Simulation summary

* Ba₂WO₄ (space group I4/mmm): DFT-PBEsol (remark: without LO-TO splitting) top zone-centre optical mode 618 cm-1
* InBPSb (space group P2₁/m): DFT-r2SCAN (remark: doubtful: it relaxed to a cell whose proportions differ from the given one's by over 8%; without LO-TO splitting) top zone-centre optical mode 858 cm-1
* ordered Hg₀.₈Zn₀.₂S (space group R3m): PET-MAD-S 1.6 (machine-learned potential) (remark: without LO-TO splitting) top zone-centre optical mode 317 cm-1
* CdZn₂Te₃ (space group Cc): DFT-r2SCAN (remark: without LO-TO splitting) top zone-centre optical mode 179 cm-1
* ordered Hg₀.₃₇₅Cd₀.₆₂₅S₀.₆₂₅Se₀.₃₇₅ (space group P3m1), using the Hg₃Zn₅S₅Se₃ cell parameters: DFT-PBEsol (remark: without LO-TO splitting) top zone-centre optical mode 350 cm-1
* L21 TiCo₂Ge, using the TiCo₂Si cell parameters: DFT-PBEsol (remark: without LO-TO splitting) top zone-centre optical mode 281 cm-1
* Li2GaBO4 (space group I-4): MACE-MPA-0 (machine-learned potential) (remark: without LO-TO splitting) top zone-centre optical mode 833 cm-1
* MgLa₂ (space group Cmcm), (001) plane strained biaxially by +1%: DFT-PBEsol (remark: without LO-TO splitting) top zone-centre optical mode 192 cm-1
* ZrVC (space group Cmmm): PET-MAD-S 1.6 (machine-learned potential) (remark: without LO-TO splitting) top zone-centre optical mode 668 cm-1
* MgPtZn (space group Amm2): DFT-PBEsol (remark: without LO-TO splitting) top zone-centre optical mode 316 cm-1
* Sr2AuO4 (space group I4/mmm): MACE-MPA-0 (machine-learned potential) (remark: without LO-TO splitting) top zone-centre optical mode 532 cm-1
* zinc-blende aluminum arsenide, (111) plane strained biaxially by -1%: r2SCAN+D4 (remark: without LO-TO splitting) top zone-centre optical mode 369 cm-1 [observed: unstrained AlAs (zinc blende, F-43m): highest zone-centre phonon 363 cm⁻¹ (Raman)]
* ordered PbS₀.₄Se₀.₂Te₀.₄ (space group C2/m): MACE-MPA-0 (machine-learned potential) (remark: without LO-TO splitting) top zone-centre optical mode 181 cm-1
* Cs₂ZnI₃Cl (space group Immm): DFT-r2SCAN (remark: without LO-TO splitting) top zone-centre optical mode 128 cm-1
* Pb₂CaMoO₆ (space group C2/m): N12 (remark: without LO-TO splitting) top zone-centre optical mode 755 cm-1
* Lu₂BiAsO₈ (space group C2), (001) plane strained biaxially by -2.4%: DFT-PBEsol (remark: without LO-TO splitting) top zone-centre optical mode 790 cm-1
* Zr₂TaRh (space group P4/mmm): DFT-PBEsol (remark: without LO-TO splitting) top zone-centre optical mode 212 cm-1
* Al₆PAs₅ (space group P4̄m2), at 1 GPa: DFT-r2SCAN (remark: without LO-TO splitting) top zone-centre optical mode 446 cm-1
* K₂H₂SSe (space group Pm): SevenNet-l3i5 (machine-learned potential) (remark: without LO-TO splitting) top zone-centre optical mode 2703 cm-1
* TaNbMo₃ (space group R3m): MACE-MPA-0 (machine-learned potential) (remark: without LO-TO splitting) top zone-centre optical mode 230 cm-1
* ordered GaP₀.₄As₀.₆ (space group I4̄m2): DFT-PBEsol (remark: without LO-TO splitting) top zone-centre optical mode 356 cm-1
* Ga₄P₃N (space group R3m): DFT-PBEsol (remark: without LO-TO splitting) top zone-centre optical mode 575 cm-1
* GaAl2BP4 (space group R3m), -2.4% biaxial strain in the (0001) plane: DFT-PBEsol (remark: without LO-TO splitting) top zone-centre optical mode 718 cm-1
* LaTi₂Al₄ (space group I4/mmm): DFT-HSE06 (remark: without LO-TO splitting) top zone-centre optical mode 313 cm-1
* Sr₃AsCl₃ (space group Pm3̄m): DFT-r2SCAN (remark: without LO-TO splitting) top zone-centre optical mode 179 cm-1
* ordered Hf₀.₅Zr₀.₅S₀.₇₅Se₁.₂₅ (space group P3m1): r2SCAN+D3(BJ) (remark: without LO-TO splitting) top zone-centre optical mode 326 cm-1
* InGa2AlAs4 (space group Pmm2), +0.8% biaxial strain in the (100) plane: SevenNet-0 (machine-learned potential) (remark: without LO-TO splitting) top zone-centre optical mode 318 cm-1
* YZrBi (space group I4/mmm): PET-OMAD-S (machine-learned potential) (remark: without LO-TO splitting) top zone-centre optical mode 190 cm-1
* Cu5In (space group C2/m): DFT-r2SCAN (remark: without LO-TO splitting) top zone-centre optical mode 233 cm-1
* PtPdIn (space group C2/m): HISS (remark: without LO-TO splitting) top zone-centre optical mode 192 cm-1
* SrGaH₅ (space group P2₁), using the BaGaH₅ cell parameters: DFT-r2SCAN (remark: without LO-TO splitting) top zone-centre optical mode 1905 cm-1
* MgZn2SSe2 (space group P3m1), on the lattice of MgCd2SSe2: DFT-r2SCAN (remark: without LO-TO splitting) top zone-centre optical mode 325 cm-1